## SiSn (P-6m2, hexagonal)
r²SCAN results
lattice constant a: 4.232 Å
lattice constant c: 6.994 Å
density: 4.494 g/cm³
mean distance to the nearest neighbour: 2.485 Å
shortest distance from Sn to its first shell of neighbours: 2.602 Å
longest distance from Sn to its first shell of neighbours: 2.839 Å

## defect chalcopyrite Ga2ZnSe4
PBEsol results
lattice constant a: 5.505 Å
lattice constant c: 10.87 Å
mean distance from the Ga site to its 4 nearest neighbours: 2.424 Å
experiment: a = 5.496, c = 10.99 Å (defect chalcopyrite, 298 K, structure assignment uncertain)

## Sn2GeSi (P-4m2, tetragonal), ε_biax = +3.6% in the (001) plane
r²SCAN results
lattice constant a: 4.448 Å
lattice constant c: 5.878 Å
density: 4.827 g/cm³
mean distance to the nearest neighbour: 2.659 Å
shortest distance from Si to its first shell of neighbours: 2.652 Å
longest distance from Si to its first shell of neighbours: 2.652 Å

## TiSiC2 (R3m), -0.75% biaxial strain in the (0001) plane
PBEsol results
lattice constant a: 3.145 Å
lattice constant c: 16.05 Å
density: 3.622 g/cm³
mean distance to the nearest neighbour: 1.923 Å
shortest distance from C to its first shell of neighbours: 1.900 Å
longest distance from C to its first shell of neighbours: 2.071 Å

## rock-salt HfC (Fm-3m), at 4 GPa
PBEsol results
lattice constant a: 4.583 Å
density: 13.14 g/cm³
mean distance to the nearest neighbour: 2.291 Å
shortest distance from C to its first shell of neighbours: 2.291 Å
longest distance from C to its first shell of neighbours: 2.291 Å
change in volume: -1.549 %
experiment: HfC (Fm-3m) at ambient pressure: a = 4.641 Å; HfC (fcc, Fm-3m) at ambient pressure: density = 12.3 g/cm³

## Al2InNAs2 (I-4m2, tetragonal), ε_biax = +1% in the (001) plane
r²SCAN results
lattice constant a: 3.862 Å
lattice constant c: 15.48 Å
density: 4.785 g/cm³
mean distance to the nearest neighbour: 2.265 Å
shortest distance from In to its first shell of neighbours: 2.563 Å
longest distance from In to its first shell of neighbours: 2.563 Å

## cadmium thiogallate (Ga2CdS4), under 1.5 GPa pressure
PBEsol results
lattice constant a: 5.449 Å
lattice constant c: 10.09 Å
density: 4.213 g/cm³
mean distance to the nearest neighbour: 2.307 Å
shortest distance from Ga to its first shell of neighbours: 2.273 Å
longest distance from Ga to its first shell of neighbours: 2.277 Å
experiment: Ga2CdS4 (defect chalcopyrite, I-4) at ambient pressure: a = 5.577, c = 10.08 Å (298 K), density = 4.03 g/cm³

## alpha-Ti (P63/mmc)
PBEsol results
lattice constant a: 2.896 Å
lattice constant c: 4.582 Å
density: 4.778 g/cm³
mean distance to the nearest neighbour: 2.836 Å
shortest distance from Ti to another atom: 2.836 Å
experiment: a = 2.95, c = 4.65 Å (α (hcp)), density = 4.5 g/cm³ (298 K)

## zinc-blende ZnSe (F-43m), at 0.5 GPa
PBEsol results
lattice constant a: 5.616 Å
density: 5.412 g/cm³
mean distance to the nearest neighbour: 2.432 Å
shortest distance from Zn to its first shell of neighbours: 2.432 Å
longest distance from Zn to its first shell of neighbours: 2.432 Å
change in volume: -0.720 %
experiment: ZnSe (F-43m) at ambient pressure: density = 5.263 g/cm³; ZnSe (cubic, F-43m) at ambient pressure: a = 5.667 Å

## AlGa2N3 (P3m1, trigonal), ε_biax = +1% in the (0001) plane
PBEsol results
lattice constant a: 3.183 Å
lattice constant c: 7.687 Å
density: 5.131 g/cm³
mean distance to the nearest neighbour: 1.926 Å
shortest distance from Al to its first shell of neighbours: 1.891 Å
longest distance from Al to its first shell of neighbours: 1.928 Å

## AlBNP (P3m1), +0.5% uniaxial strain along [11-20]
PBEsol results
lattice constant a: 3.156 Å
lattice constant c: 5.300 Å
density: 2.997 g/cm³
mean distance to the nearest neighbour: 1.766 Å
shortest distance from B to its first shell of neighbours: 1.594 Å
longest distance from B to its first shell of neighbours: 1.594 Å

## cubic BaF2 (Fm-3m, cubic)
PBEsol results
lattice constant a: 6.166 Å
density: 4.969 g/cm³
mean distance to the nearest neighbour: 2.670 Å
experiment: a = 6.199 Å (fluorite), density = 4.89 g/cm³ (printed as specific gravity)

## wurtzite AlN (P6_3mc, hexagonal), ε_biax = -1.5% in the (0001) plane
PBEsol results
lattice constant a: 3.067 Å
lattice constant c: 5.027 Å
density: 3.324 g/cm³
mean distance to the nearest neighbour: 1.875 Å
shortest distance from Al to its first shell of neighbours: 1.875 Å
longest distance from Al to its first shell of neighbours: 1.898 Å
experiment: unstrained AlN (P63mc): a = 3.11, c = 4.982 Å (fully relaxed); unstrained AlN (hexagonal, P63mc): density = 3.26 g/cm³ (theoretical)

## wurtzite BeO, under 12 GPa pressure
PBEsol results
lattice constant a: 2.651 Å
lattice constant c: 4.305 Å
density: 3.170 g/cm³
mean distance to the nearest neighbour: 1.619 Å
shortest distance from O to its first shell of neighbours: 1.619 Å
longest distance from O to its first shell of neighbours: 1.626 Å
experiment: BeO (hexagonal, P63mc) at ambient pressure: a = 2.69, c = 4.37 Å; BeO (wurtzite, P63mc) at ambient pressure: density = 3.01 g/cm³ (X-ray density)

## rock-salt ZrN (Fm-3m, cubic)
PBEsol results
lattice constant a: 4.552 Å
density: 7.411 g/cm³
mean distance to the nearest neighbour: 2.276 Å
mean distance from Zr to its 6 nearest neighbours: 2.276 Å
experiment: a = 4.577 Å (fcc), density = 7.3 g/cm³ (cubic, 293 K)

## Ti3Sb (Pm-3n, cubic)
PBEsol results
lattice constant a: 5.151 Å
density: 6.448 g/cm³
mean distance to the nearest neighbour: 2.652 Å
experiment: a = 5.217 Å (A15)

## AlB2P2As (I-4m2, tetragonal)
PBEsol results
lattice constant a: 3.438 Å
lattice constant c: 15.22 Å
density: 3.425 g/cm³
mean distance to the nearest neighbour: 2.082 Å

## gahnite (Al2ZnO4), under 12 GPa pressure
PBEsol results
lattice constant a: 7.957 Å
density: 4.834 g/cm³
mean distance to the nearest neighbour: 1.891 Å
shortest distance from Al to its first shell of neighbours: 1.888 Å
longest distance from Al to its first shell of neighbours: 1.888 Å
change in volume: -5.135 %
experiment: Al2ZnO4 (gahnite (spinel), Fd-3m) at ambient pressure: a = 8.101 Å; Al2ZnO4 (gahnite, Fd-3m) at ambient pressure: density = 4.62 g/cm³

## K3OI (Pm-3m, cubic), under 2 GPa pressure
PBEsol results
lattice constant a: 5.132 Å
density: 3.197 g/cm³
mean distance to the nearest neighbour: 2.779 Å
shortest distance from I to its first shell of neighbours: 3.629 Å
longest distance from I to its first shell of neighbours: 3.629 Å
change in volume: -7.566 %
experiment: K3OI (Pm-3m) at ambient pressure: a = 5.283 Å (diffraction)

## GaBPSb (P3m1, trigonal), ε_biax = +1.5% in the (0001) plane
PBEsol results
lattice constant a: 3.793 Å
lattice constant c: 6.242 Å
density: 4.981 g/cm³
mean distance to the nearest neighbour: 2.161 Å
shortest distance from B to its first shell of neighbours: 1.986 Å
longest distance from B to its first shell of neighbours: 1.986 Å

## Mg2BaSb2 (P-3m1, trigonal), under 4.5 GPa pressure
PBEsol results
lattice constant a: 4.625 Å
lattice constant c: 7.783 Å
density: 4.947 g/cm³
mean distance to the nearest neighbour: 2.921 Å
shortest distance from Ba to its first shell of neighbours: 3.356 Å
longest distance from Ba to its first shell of neighbours: 3.356 Å
experiment: Mg2BaSb2 (Al2CaSi2 type, P-3m1) at ambient pressure: density = 4.47 g/cm³ (X-ray density); Mg2BaSb2 (P-3m1) at ambient pressure: a = 4.77, c = 8.1 Å (diffraction)

## ceria (CeO2), under 10 GPa pressure
PBEsol results
lattice constant a: 5.314 Å
density: 7.617 g/cm³
mean distance to the nearest neighbour: 2.301 Å
shortest distance from O to its first shell of neighbours: 2.301 Å
longest distance from O to its first shell of neighbours: 2.301 Å
change in volume: -4.561 %
experiment: CeO2 (Fm-3m) at ambient pressure: density = 7.2 g/cm³ (theoretical (fully dense)); CeO2 (fluorite type, Fm-3m) at ambient pressure: a = 5.409 Å

## B2 YRh (Pm-3m)
PBEsol results
lattice constant a: 3.383 Å
density: 8.223 g/cm³
mean distance to the nearest neighbour: 2.930 Å
experiment: a = 3.407 Å (B2 (CsCl type), superlattice lines not detected)

## brucite MgH2O2
r²SCAN+D3(BJ) results
lattice constant a: 3.118 Å
lattice constant c: 4.575 Å
density: 2.515 g/cm³
mean distance to the nearest neighbour: 1.186 Å
experiment: a = 3.13, c = 4.74 Å (brucite), density = 2.36 g/cm³ (brucite)